Calculated properties

- Fe5Al4 in I4/mmm: r2SCAN meta-GGA largest local moment 2.82 μB, μ_0M_s 1.25 T, unsigned degree of spin polarisation at E_F 39 %, magnetic energy difference ΔE = E_other − E_FM (lowest-energy other order) 118 meV per magnetic atom
- Al₂B₂Fe₃ in #65: r2SCAN meta-GGA (remark: the magnetic order is undecided) largest local moment 1.78 μB, μ_0M_s 0.00 T, unsigned degree of spin polarisation at E_F 0.00 %, magnetic energy difference ΔE = E_other − E_FM (lowest-energy other order) -1 meV per magnetic atom
- FeNi₂O₄ in #227: r2SCAN meta-GGA largest local moment 3.55 μB, μ_0M_s 0.34 T, unsigned degree of spin polarisation at E_F 100 %
- Sc5Te4 in I4/m: r2SCAN+rVV10 (remark: the magnetic order is undecided) largest local moment 0.64 μB, μ_0M_s 0.21 T, unsigned degree of spin polarisation at E_F 30 %, magnetic energy difference ΔE = E_other − E_FM (lowest-energy other order) 4 meV per magnetic atom
- MgV4O10 in P-1: HSE06 hybrid DFT (remark: the magnetic order is undecided) largest local moment 0.73 μB, μ_0M_s 0.13 T, magnetic energy difference ΔE = E_other − E_FM (lowest-energy other order) 0.0 meV per magnetic atom
- In₃Sc₇ in #71: r2SCAN meta-GGA (remark: the magnetic order is undecided) largest local moment 0.45 μB, μ_0M_s 0.19 T, unsigned degree of spin polarisation at E_F 68 %, magnetic energy difference ΔE = E_other − E_FM (lowest-energy other order) 2 meV per magnetic atom
- Ba₅Bi₃ in #193: r2SCAN+rVV10 (remark: the magnetic order is undecided) largest local moment 0.06 μB, μ_0M_s 0.03 T
- post-spinel CaO₄V₂: r2SCAN meta-GGA largest local moment 1.45 μB, μ_0M_s 0.00 T, magnetic energy difference ΔE = E_other − E_FM (lowest-energy other order) -25 meV per magnetic atom [observed: ordered moment = 1.06 μB (for V, at 4.2 K, by neutron diffraction, on a polycrystal)]
- hcp Tm in P63/mmc: r2SCAN+rVV10 (remark: 4f moments left out) largest local moment 0.33 μB, μ_0M_s 0.22 T, unsigned degree of spin polarisation at E_F 3 %, magnetic energy difference ΔE = E_other − E_FM (lowest-energy other order) 8 meV per magnetic atom [observed: ordered moment = 7 μB (hexagonal, for Tm, neutron diffraction), saturation magnetisation = 2.766 T (extrapolated to 0 K)]
- Ga₃GdRu in #221: r2SCAN+rVV10 (remark: the magnetic order is undecided) largest local moment 7.08 μB, μ_0M_s 0.31 T, unsigned degree of spin polarisation at E_F 5 %, magnetic energy difference ΔE = E_other − E_FM (lowest-energy other order) -11 meV per magnetic atom
- Co₃Fe₈O₁₆Zn in #115: r2SCAN+U largest local moment 4.01 μB, μ_0M_s 1.20 T, magnetic energy difference ΔE = E_other − E_FM (lowest-energy other order) -77 meV per magnetic atom
- FeNi7 in P4/mmm: r2SCAN meta-GGA largest local moment 3.12 μB, μ_0M_s 1.09 T, unsigned degree of spin polarisation at E_F 72 %, magnetic energy difference ΔE = E_other − E_FM (lowest-energy other order) 34 meV per magnetic atom
- FeLa₃MnS₇ in #173: r2SCAN meta-GGA largest local moment 4.23 μB, μ_0M_s 0.00 T, magnetic energy difference ΔE = E_other − E_FM (lowest-energy other order) -75 meV per magnetic atom
- Cl₈Mn₂Na₃ in #2: r2SCAN+U+rVV10 (remark: the magnetic order is undecided) largest local moment 4.38 μB, μ_0M_s 0.35 T, unsigned degree of spin polarisation at E_F 100 %, magnetic energy difference ΔE = E_other − E_FM (lowest-energy other order) 2 meV per magnetic atom
- FeIrO₄ in #13: r2SCAN+U largest local moment 3.87 μB, μ_0M_s 0.58 T, unsigned degree of spin polarisation at E_F 74 %, magnetic energy difference ΔE = E_other − E_FM (lowest-energy other order) 27 meV per magnetic atom
- Ni₃O₈ in #148: r2SCAN meta-GGA largest local moment 1.39 μB, μ_0M_s 0.13 T, unsigned degree of spin polarisation at E_F 38 %, magnetic energy difference ΔE = E_other − E_FM (lowest-energy other order) -20 meV per magnetic atom